DFT results

Crystal	Space group	Case	lab value	Method	Remark	Result
trigonal C2SiTa	P3m1	-	-	PBE	-	lattice constant a 3.238 Å; c 10.96 Å
trigonal tellurium	P3_121	(0001) surface plane, 11.9 Å film	Te (P3121): ionisation energy = 4.9 eV (photoemission threshold)	PBEsol	doubtful	E_vac − E_VBM 5.28 eV
MoCrC2	P63/mmc	Hf substituting for Mo, 1 in 8	-	PBE	doubtful: it includes the strain energy of another functional's geometry	energy of substitution 0.24 eV
trigonal C5Si4Sn	P3m1	B substitutional on C (site 3 of 5), 1 in 15	-	MACE-MPA-0 (machine-learned potential)	-	energy of substitution 1.57 eV
hexagonal MoS4W	P-6m2	neutral S vacancy (next to 3 W), under -1% of biaxial strain in the (0001) plane, 24-atom cell	undoped MoS4W (alloy, P63/mmc): band gap = 1.4 eV (photoluminescence at ambient conditions)	PBE0	-	computed largest Eg near the Fermi energy 1.923 eV; computed electronic gap between occupied and empty levels 1.923 eV
Ca2TiSnO6	I4/m	-	-	LDA+U	doubtful: it includes the strain energy of another functional's geometry	ΔE_mix vs. I4/mcm CaTiO3 and I4/mcm CaSnO3 3.464 meV/atom
Y2AlSnGe2	C2/m	(100) surface, 15.6 Å film	-	AM05	-	work function 2.50 eV
trigonal MgSSeZn	P3m1	-	-	HSE06	-	computed largest Eg near the Fermi energy 2.824 eV; computed electronic gap between occupied and empty levels 2.824 eV
monoclinic InN4SbSr2	C2/m	(100) surface plane, 5.8 Å film	-	MACE-MPA-0 (machine-learned potential)	-	specific surface energy 1.37 J m-2
CSi3	P3m1	-	-	PBEsol	-	atomic volume 14.5 Å³ per atom
tantalum tetratelluride	-	(110)-oriented slab, about 9 Å thick, with S for the outermost Te	-	PBEsol	-	work function 4.29 eV
CuAu-type NiPt	-	-	Pt0.5Ni0.5 (alloy, disordered fcc, Fm-3m): band gap = 0 eV (a metal, no gap)	PBE	-	computed VBM–CBM gap 0.00 eV
monoclinic HfPt2S6	C2/m	atomically thin sheet, 1 layer	-	PBE	-	computed VBM–CBM gap 1.34 eV
In4Te2SeS	Cm	-	-	PET-MAD-S 1.6+D3(BJ) (machine-learned potential)	-	atomic volume 31.4 Å³ per atom
AuRbS	-	(100)-oriented slab, about 10 Å thick	-	MS2	-	CBM depth below vacuum 2.07 eV
marcasite-type ruthenium diphosphide	-	-	band gap = 1.0 eV (powder, 300 K, handbook value)	HSE06	-	computed VBM–CBM gap 1.21 eV
rhombohedral GeSeSnTe	R3m	I substitutional on Te, 1 in 7	-	r²SCAN	-	computed electronic gap between occupied and empty levels 0.000 eV
monoclinic Cl8GePb2Sn	Pm	-	-	PET-OMat-S (machine-learned potential)	-	heat of formation -1.20 eV/atom
monoclinic Au2GeNa2Pb	Cm	-	-	PBE	-	closest atom–atom distance 2.568 Å
monoclinic CGeSi10	Cm	-	-	PET-OMAD-S (machine-learned potential)	-	transverse sound velocity vt of the polycrystalline aggregate 4.518 km s⁻¹; θD from elastic constants 565.5 K
CrBO3	R-3c	P substituting for O, 1 in 24	-	HSE06	-	computed largest Eg near the Fermi energy 2.499 eV; computed electronic gap between occupied and empty levels 2.499 eV; total magnetization of the cell 23 μB; highest spin moment of any atom 2.948 μB
tetragonal Ga5P4Sb	I-4m2	-	-	SevenNet-0 (machine-learned potential)	-	heat of formation -0.34 eV/atom
paramelaconite (Cu4O3)	-	-	ordered moment = 0.46 μB (single crystal, for Cu, single-crystal neutron diffraction)	PBE	-	mean density of states in a window of roughly ±0.4 eV centred on EF 0.446 states/eV per atom; spin polarisation near the Fermi level 4.07 %; highest spin moment of any atom 0.287 μB
rhombohedral I2KNa	R-3m	-	-	PBEsol	-	computed largest Eg near the Fermi energy 3.683 eV; computed electronic gap between occupied and empty levels 3.683 eV
Cd4HgSSe4	R3m	-	-	Stillinger-Weber (force field)	-	lowest optical phonon frequency at Γ (imaginary shown as negative) 36.73 1/cm
chlorargyrite (silver monochloride)	-	(001) surface plane, 14.0 Å film	-	PBE	-	specific surface energy 0.12 J m-2
tetragonal LaRhSi3	I4mm	-	-	SevenNet-0 (machine-learned potential)	-	atomic volume 18.2 Å³ per atom
wurtzite aluminium arsenide	-	(10-10) surface plane, 10.4 Å film	AlAs (F-43m): ionisation energy = 6 eV	SCAN	-	E_vac − E_VBM 5.60 eV
monoclinic As4Ga5Sb	Cm	(010) surface plane, 4.1 Å film	-	PBEsol	-	E_vac − E_VBM 5.12 eV
cubic FeH6Sr2	Fm-3m	(111) surface plane, 8.6 Å film	-	TPSS	doubtful	computed VBM–CBM gap 1.48 eV
NbWS4	P-6m2	neutral W vacancy, 24-atom cell, from the pure elements	-	LDA	doubtful: it includes the strain energy of another functional's geometry	formation enthalpy 6.41 eV
rhombohedral AlHgInO4	R3m	-	-	PBE	-	lattice constant a 3.343 Å; c 27.93 Å; crystal density 7.490 g cm⁻³; mean nearest-neighbor separation 2.019 Å; closest atom–atom distance 1.851 Å